PBEsol predicts that orthorhombic Nb6Fe2CuNi (space group Fmm2, no. 42) has a volume of 15.4 Å³/atom.
Experimentally, ZnIn2S4 (P63mc) has a volume of 22.63 Å³/atom (diffraction). PET-MAD-S 1.6+D3(BJ) (machine-learned potential) predicts that hexagonal ZnIn2S4 (space group P6_3mc, no. 186) has a volume of 22.7 Å³/atom.
HSE06 gives tetragonal Sc2Pd2Sn (space group P4/mbm, no. 127) a volume of 19.0 Å³/atom.
PBEsol predicts that monoclinic Cs3KSc2In2O8 (space group C2/m, no. 12) has a volume of 15.8 Å³/atom.